Simulation summary

Formula & Symmetry & Method & Remark & Result & experimental value \\
\hline
rock-salt NaCl & Fm-3m & revPBE+D3 & - & high-frequency relative permittivity 2.48 & electronic permittivity = 2.32 (squared refractive index extrapolated from visible to infinite wavelength) \\
LaV2Al20 & Fd-3m & DFT-r2SCAN & - & compressional wave velocity v$_p$ 7.42 km s⁻¹; transverse sound speed c$_T$ 4.44 km s⁻¹; θ$_D$ 575 K & Debye temperature = 525 K (CeCr2Al20-type cubic, ceramic, calorimetric, heat capacity) \\
C15 ZrMo$_2$ & - & revPBE+D3 & - & rigidity modulus μ of the isotropic aggregate 64.2 GPa; E (polycrystalline average) 174 GPa; effective isotropic Poisson ratio 0.358; c$_{11}$ 278 GPa; c$_{12}$ 168 GPa; c$_{13}$ 168 GPa & shear modulus = 66.1 GPa (C15 Laves, polycrystal, sample with 5% Mo, corrected for porosity, ultrasonic pulse-echo) \\
inverse spinel MgIn$_2$S$_4$ & No. 74 & PBE0 & - & calculated minimum direct band gap 2.68 eV & - \\
ThRh3 & Pm-3m & RPBE & - & a-axis lattice constant 4.154 Å & a = 4.146 Å (diffraction) \\
CaZn$_2$ & No. 74 & r2SCAN+rVV10 & - & heat of formation -0.31 eV atom⁻¹ & formation enthalpy = -22.5 kcal/mol (298 K) \\
thortveitite-type Mn$_2$P$_2$O$_7$ & - & PBE0 & - & volume per atom 11.6 Å3/atom & volume = 11.45 Å³/atom (diffraction) \\
C15 TaV$_2$ & No. 227 & r2SCAN+D3 & - & local spin moment on Ta 0.00 μ_B; local spin moment on V 0.00 μ_B & - \\
InCl3 & C2/m & r2SCAN+rVV10 & - & a-axis lattice constant 6.413 Å; cell parameter along the b axis 11.092 Å; lattice parameter c 6.277 Å; angle β between lattice vectors a and c 109.52 deg & a = 6.415, b = 11.09, c = 6.292 Å (229.99 K, X-ray diffraction, on the paper's own axes) \\
NiB & Cmcm & r2SCAN+rVV10 & - & cohesive energy per atom 5.86 eV atom⁻¹ & - \\
NaInSe$_2$ & No. 166 & rev-vdW-DF2 & - & a-axis lattice constant 4.008 Å; lattice parameter c 20.931 Å & a = 3.972, c = 20.89 Å (powder, X-ray diffraction) \\
η-TiNi$_3$ & No. 194 & revPBE & - & heat of formation -0.47 eV atom⁻¹ & formation enthalpy = -33.5 kcal/mol (hexagonal, 298 K) \\
CuCd(SeO$_3$)$_2$ & No. 14 & B3LYP & - & a-axis lattice constant 7.357 Å; cell parameter along the b axis 11.907 Å; lattice parameter c 7.481 Å; angle β between lattice vectors a and c 96.29 deg & - \\
TaCl5 & C2/m & vdW-DF2 & - & volume per atom 28.4 Å3/atom & volume = 26.38 Å³/atom (193 K, diffraction) \\
Bi$_2$MnTe$_4$ & No. 166 & HSE06+D3 & D3 may have made this false & volume per atom 29.8 Å3/atom & volume = 31.69 Å³/atom (diffraction) \\
1T-SnSe$_2$ & No. 164 & r2SCANh & - & heat of formation -0.43 eV atom⁻¹ & formation enthalpy = -124.7 kJ/mol (298 K) \\
rhombohedral CsGeBr3 & R3m & DFT-r2SCAN & - & a-axis lattice constant 7.941 Å & a = 7.905, c = 9.976 Å (powder X-ray diffraction) \\
rock-salt KCl & - & r2SCAN+rVV10 & - & compressional wave velocity v$_p$ 4.18 km s⁻¹; transverse sound speed c$_T$ 2.32 km s⁻¹; θ$_D$ 235 K & longitudinal speed of sound = 3.928 km/s (rock salt, single crystal, 297 K, Hill average of single-crystal elastic constants, resonance), transverse speed of sound = 2.18 km/s (sylvite), Debye temperature = 230 K (low-temperature value) \\
C15 GdIr$_2$ & - & vdW-DF3-opt2 & - & volume per atom 18.0 Å3/atom & volume = 17.93 Å³/atom (diffraction) \\
MnGa$_4$ & No. 229 & optB88-vdW & - & heat of formation -0.18 eV atom⁻¹ & - \\
ceria (CeO2) & Fm-3m & BLYP & without LO-TO splitting & highest phonon wavenumber at q = 0 (without LO–TO splitting) 408 cm-1 & highest zone-centre phonon = 464 cm⁻¹ (cubic fluorite, ceramic, 300 K, Raman scattering) \\
Fe2P-type Pd$_2$Si & - & SCAN & - & heat of formation -0.76 eV atom⁻¹ & formation enthalpy = -240 kJ/mol, or -0.828 eV/atom (298 K) \\
Mg$_3$Sb$_2$ & No. 164 & OFR2 & - & a-axis lattice constant 4.529 Å; lattice parameter c 7.175 Å & a = 4.573, c = 7.229 Å (D5_2) \\
ReB$_4$ & No. 194 & BEEF-vdW & - & heat of formation -0.18 eV atom⁻¹ & - \\
sphalerite ZnTe & - & r2SCAN+rVV10 & - & rigidity modulus μ of the isotropic aggregate 25.2 GPa; E (polycrystalline average) 65.1 GPa; effective isotropic Poisson ratio 0.292; c$_{11}$ 73.7 GPa; c$_{12}$ 41.4 GPa; c$_{13}$ 41.4 GPa & shear modulus = 23.4 GPa, Young's modulus = 61.1 GPa, Poisson's ratio = 0.3 (isotropic average of measured elastic constants), C11 = 71.34 GPa (cubic, single crystal, 298 K, constant E), C12 = 40.7 GPa (cubic) \\
Ba4Cu3Ge20 & Pm-3n & revPBE+D3 & - & compressional wave velocity v$_p$ 4.07 km s⁻¹; transverse sound speed c$_T$ 2.15 km s⁻¹; θ$_D$ 253 K & Debye temperature = 258 K (clathrate, single crystal, single-crystal X-ray diffraction) \\
rock-salt AgBr & Fm-3m & r2SCAN+rVV10 & - & calculated VBM–CBM gap 1.24 eV & band gap = 2.5 eV (powder, UV-vis diffuse reflectance) \\
MgZn2-type ScOs$_2$ & - & revTPSS & - & net magnetic moment μ 0.00 Bohr magnetons per atom & - \\
cristobalite-type BPO$_4$ & - & r2SCAN0 & - & calculated minimum direct band gap 11.04 eV & - \\
C15 NbCo2 & Fd-3m & vdW-DF3-opt2 & - & heat of formation -0.18 eV atom⁻¹ & formation enthalpy = -13.7 kcal/mol (298 K) \\
BaV$_2$O$_6$·H$_2$O & No. 19 & DFT-PBEsol & - & volume per atom 13.5 Å3/atom & - \\
FeGe(OH)$_6$ & No. 1 & revPBE & - & local spin moment on Fe 3.45 μ_B & - \\